| Compound | Symmetry | System | Theory | Remark | Result | measured |
|---|---|---|---|---|---|---|
| CrSeI | P21/m | - | vdW-DF-cx+U | - | largest spin moment on one atom 3.352 μB | - |
| PtNi2B | Cmcm | - | HSE12+SOC | - | calculated band gap 0.0 eV | - |
| LiHSe | Cc | As atom occupying a Se lattice site (As_Se), on 1 of 24 sublattice sites | vdW-DF2 | - | net spin moment of the cell 1 μB; largest spin moment on one atom 0.357 μB | - |
| HfTe5 | Cmcm | Na atom occupying a Hf lattice site (Na_Hf), on 1 of 6 sublattice sites | HSE06 hybrid DFT | doubtful: it includes the strain energy of another functional's geometry | substitution energy 3.0 eV | - |
| MgLaGa2Al(100) slab | I-4m2 | 10.8 Å thick | r2SCAN meta-GGA | - | surface energy 1.1 J/m² | - |
| BaGeAs2(110) slab | I-42d | 10.5 Å thick | HSE06 hybrid DFT | - | calculated band gap 1.5 eV | - |
| Ba2Pt3PdGa4 | C222 | - | MVS | - | density of states within about 0.4 eV of the Fermi level 0.515 states/eV per atom | - |
| Zr3FeN | Cmcm | (110) surface, 12.5 Å film | r²SCAN+rVV10 | - | density of states within about 0.2 eV of the Fermi level 0.684 states/eV per atom | - |
| VB2F8 | C2/m | - | rVV10 | - | largest spin moment on one atom 2.416 μB | - |
| Ba6Mg2In(100) slab | Fmmm | 12.1 Å thick | HSE06 hybrid DFT | - | density of states within about 0.2 eV of the Fermi level 0.879 states/eV per atom | - |
| HfSi2O6 | C2/c | - | HSE06 hybrid DFT | - | formation energy -3.1 eV per atom | - |
| Ti3Ag | P4/nmm | Li substituting for Ag, 1 in 8 | PET-OMat-S (machine-learned potential) | - | substitution energy 0.0 eV | - |
| CuCrO2 | C2/m | neutral Cu on the Cr site (Cu_Cr), relative to the pure elements, supercell of 32 atoms | DFT (PBEsol) | - | formation energy 3.5 eV | - |
| chalcopyrite CdGeP2 | I-42d | Ti substituting for Cd, 1 in 8 | DFT (PBEsol) | - | substitution energy 0.0 eV | - |
| Mg2SiO4 | I-42d | neutral O vacancy defect (Vac_O), relative to the pure elements, supercell of 56 atoms | HSE06 hybrid DFT | - | formation energy 6.3 eV | - |
| SnZnSeTe | Cm | neutral Se vacancy defect (Vac_Se), 36-atom host supercell | r²SCAN+rVV10 | - | calculated widest gap near the Fermi level 0.434 eV; calculated gap between filled and empty levels 0.434 eV | - |
| TaRuFeAl(110) slab | F-43m | 4.2 Å thick | PBEsol+DMFT | - | calculated band gap 0.0 eV | - |
| Mg7Sb | Fm-3m | Cd atom occupying a Mg lattice site (Cd_Mg) (next to 12 Mg), on 1 of 28 sublattice sites | r2SCAN meta-GGA | - | substitution energy -0.5 eV | - |
| CdHg4SeTe4(100) slab | Imm2 | 9.1 Å thick | mBEEF | - | ionization potential 5.4 eV | - |
| Ti6NO2 | P-31m | neutral B interstitial, 27-atom cell, from the pure elements | AM05 | doubtful: it includes the strain energy of another functional's geometry | formation energy -0.6 eV | - |
| Os2SiGe | P21 | - | GW (G₀W₀@PBEsol) | - | median energy of the optical transitions 3.559 eV | - |
| Ta2TiSi2C5 | P3m1 | B atom occupying a C lattice site (B_C) (next to 4 Si), on 1 of 15 sublattice sites | rev-vdW-DF2 | - | density of states within about 0.4 eV of the Fermi level 0.278 states/eV per atom | - |
| HfNb3V2N6 | P3m1 | - | DFT-LDA | - | density of states within about 0.4 eV of the Fermi level 0.350 states/eV per atom | - |
| SrMoO4(100) slab | Cmcm | 3.8 Å thick | HSE12 | - | calculated band gap 6.5 eV | - |
| ScHf2NbO8 | C2 | N atom occupying an O lattice site (N_O) (4-fold site), on 1 of 16 sublattice sites | r²SCAN+rVV10 | - | net spin moment of the cell 1 μB; largest spin moment on one atom 0.546 μB | - |
| Cd2Hg2SeTe3 | Pm | Mn atom occupying a Cd lattice site (Mn_Cd) (next to 1 Se and 3 Te), on 1 of 8 sublattice sites | r2SCAN meta-GGA | - | lattice constant a 7.879 Å; lattice constant b 4.574 Å; lattice constant c 7.905 Å; mean distance from the doped site to its 4 nearest neighbours 2.697 Å; change in volume per atom -0.714 % | - |
| Ta2Mn3Ge | P63/mmc | neutral Ta vacancy, 36-atom cell, from the pure elements | r2SCAN meta-GGA | - | formation energy 4.1 eV | - |
| WV2O6 | P42/mnm | - | r2SCAN meta-GGA | - | density of states within about 0.4 eV of the Fermi level 0.360 states/eV per atom; spin polarisation near the Fermi level 92.54 %; largest spin moment on one atom 1.688 μB | ordered moment 0.9 μB (for V, neutron powder diffraction) |
| Sn5Ge11 | P-4m2 | neutral Sn vacancy (site 2 of 3), 32-atom cell, Sn-rich | DFT (PBEsol) | - | formation energy 2.2 eV | - |
| phi-AgIn2 | I4/mcm | Ru substituting for In, 1 in 16 | r2SCAN meta-GGA | - | density of states within about 0.4 eV of the Fermi level 0.410 states/eV per atom | - |
| FePtPdNi(11-20) slab | R3m | 5.3 Å thick | HSE06 hybrid DFT | - | calculated band gap 0.0 eV | - |
| Sr2CoCuP2 | P-6m2 | neutral P on the Cu site (P_Cu), 24-atom host supercell | DFT (PBEsol) | doubtful | net spin moment of the cell 2.921 μB | - |